We ran r²SCAN+rVV10 on the (110) surface of MgZrNi2Bi2 [I-42d] (10.9 Å film) and found that its surface energy is 1.4 J m⁻². When Ge substituting for Nb in TlNbOF4 [C2] (1 in 4) is calculated with SOGGA, the M_tot per cell is 1 μ_B and the maximum local spin moment is 0.700 μ_B. We ran r²SCAN+D3(BJ) on a 2D sheet of In2TeS [R3m, no. 160] (1L) and found that its formation enthalpy is -0.5 eV per atom. When the Cr_Al defect in 211 MAX phase Ti2AlC (1-in-8 replacement) is calculated with r2SCAN, the near-Fermi-level density of states (DOS, window half-width ≈ 0.4 eV) is 0.451 states/eV per atom, the spin polarization near the Fermi level is 3.37 %, the M_tot per cell is 3.787 μ_B and the maximum local spin moment is 3.681 μ_B. We ran BEEF-vdW on the Te_As defect in a sheet of GeAsSe (1-in-12 replacement) (remark: doubtful: it includes the strain energy of another functional's geometry) and found that its energy of substitution is 0.6 eV. When a (11-20) slab of Sc5C [R-3m, no. 166] (9.8 Å thick layer) is calculated with HSE06, the calculated electronic band gap is 0.0 eV. We ran PBEsol on LuInTeSe [Cm, no. 8] and found that its formation enthalpy is -1.0 eV per atom. We ran TM on the V_S^{0} defect (site 6 of 6) in Cd7HgS6Te2 [P3m1, no. 156] (48-atom host supercell, chemical potentials taken from the elemental phases) (remark: doubtful: it includes the strain energy of another functional's geometry) and found that its E_f is 2.2 eV. We ran rVV10 on NbAsSe5 [P2_1/m, no. 11] and found that its near-Fermi-level density of states (DOS, window half-width ≈ 0.4 eV) is 0.315 states/eV per atom, its modulus of rigidity (Hill average) is 19.96 GPa, its Young's modulus (Voigt–Reuss–Hill average) is 50.52 GPa and its Poisson's ratio νH in the Hill approximation is 0.266. When a (010) slab of Mg2HfO4 [C2/m, no. 12] (8.2 Å thick layer) is calculated with r2SCAN, the surface energy is 1.6 J m⁻². When a (100) slab of CaFeNiAs2 [I-4m2, no. 119] (7.9 Å thick layer) is calculated with WC (remark: not the ground state; doubtful: it includes the strain energy of another functional's geometry), the surface energy is 1.4 J m⁻². In the lab, ScNbO4 (P2/c) shows an optical gap of 4.8 eV (from a fit with excitons, not a Tauc plot, at room temperature, by diffuse reflectance, on a powder). When a (010) slab of monoclinic wolframite scandium niobate (17.0 Å thick layer) is calculated with r²SCAN+D3(BJ)-ATM, the calculated smallest valence-to-conduction band gap at the same k-point is 4.079 eV. When CaHgO2 [R-3m, no. 166] is calculated with MACE-MPA-0+D3(BJ) (machine-learned potential), the mean atomic volume is 17 A^3/atom. When a (010) slab of CsRbPdSe2 [Imm2, no. 44] (15.2 Å thick layer) is calculated with TM, the ionization energy is 3.8 eV. When a 2D sheet of Hf4ZrS4Se6 [Cm, no. 8] (2-layer-thick film) is calculated with rVV10, the cleavage energy is 0.4 J m⁻². We ran vdW-DF-C09 on a (100) slab of LaIrAl3 [I4mm, no. 107] (4.3 Å thick layer) and found that its work function φ is 2.8 eV. When a neutral V vacancy in ScVF6 [Fm-3m] (32-atom cell) is calculated with r2SCAN, the average outward displacement of the defect's nearest neighbors is 0.159 Å and the maximum host-atom displacement is 0.159 Å. We ran HSE06 on the V_Y^{0} defect (3-fold site) in Y5Pd2Ag [Fmmm, no. 69] (32-atom host supercell, chemical potentials taken from the elemental phases) (remark: doubtful: it includes the strain energy of another functional's geometry) and found that its E_f is 1.8 eV. When the Zn_Tl defect in PdAgTl2Cl6 [Fm-3m, no. 225] (1-in-8 replacement) is calculated with HSE06, the energy of substitution is 3.0 eV. We ran SevenNet-l3i5 (machine-learned potential) on Zr8C2SO [C2/m, no. 12] and found that its modulus of rigidity (Hill average) is 48.96 GPa, its Young's modulus (Voigt–Reuss–Hill average) is 129.9 GPa, its highest Γ-point phonon frequency of the simulation cell is 625.3 cm-1, its energy relative to the composition-weighted average of Zr4CO and Zr4CS in their P2/m forms is 37.22 meV per atom, its Poisson's ratio νH in the Hill approximation is 0.327 and its speed of sound (longitudinal, polycrystalline) is 5.535 km s⁻¹. We ran r2SCAN on the V_Ga^{0} defect (site 2 of 3) in Sc4InGa3N8 [P3m1, no. 156] (48-atom supercell) and found that its maximum host-atom displacement is 1.720 Å. We ran HISS on La6Pd12PtZn4 [Amm2, no. 38] (middle dopant–dopant configuration) and found that its near-Fermi-level density of states (DOS, window half-width ≈ 0.4 eV) is 0.313 states/eV per atom. We ran r2SCAN on the Fe_Al defect in Y3RhIn2Al3 [P31m, no. 157] (1-in-9 replacement) and found that its near-Fermi-level density of states (DOS, window half-width ≈ 0.4 eV) is 0.446 states/eV per atom, its spin polarization near the Fermi level is -3.74 %, its M_tot per cell is 3.294 μ_B and its maximum local spin moment is 3.227 μ_B. Experimentally, bulk AgCl (Fm-3m) has a band gap of 3.0 eV. When a (100) slab of silver chloride (AgCl) [P4_2/mnm, no. 136] (3.5 Å thick layer) is calculated with PBEsol, the calculated electronic band gap is 1.8 eV.